mullite-type BiMn₂O₅ by PBE0 => computed smallest direct band-gap energy Eg,dir 3.66 eV; vs experimental value: band gap = 1.2 eV (approximate value)
perovskite KZnF3 (Pm-3m) by PBEsol => static relative permittivity 9.9; vs experimental value: static permittivity = 8.6 (single crystal, infrared reflectivity at room temperature)
MoI₂ (molybdenum(II) iodide) (Cmce) by r2SCAN+D4 => magnetic moment per atom 0.00 Bohr magnetons per atom
CaZn₂ (Imma) by HSEsol => formation enthalpy -0.26 eV atom⁻¹; vs experimental value: formation enthalpy = -22.5 kcal/mol (298 K)
Ni3Sn-type Sc₃In by B3LYP => magnetic moment per atom 0.38 Bohr magnetons per atom; vs experimental value: saturation moment per atom = 0.0338 μB
Rb₂Zn₃(SeO₃)₄ (P2₁/c), geometry: r2SCAN by HISS => computed bandgap 6.32 eV
HfRh3 (Pm-3m) by r2SCAN+D4 => lattice parameter a 3.905 Å; vs experimental value: a = 3.916 Å (Cu3Au type)
alpha-strontium metasilicate by HSE06+D3 => formation enthalpy -3.21 eV atom⁻¹; vs experimental value: formation enthalpy = -371.2 kcal/mol (single crystal, 298 K)